NpBi (Fm-3m): calculated and measured properties

### Lattice constant a
| source | value | notes |
|---|---|---|
| PBEsol | 6.266 Å | calculated |
| expt. | 6.373 Å | NaCl type (B1) |
| expt. | 6.37 Å | cell in MAGNDATA entry 3.7 |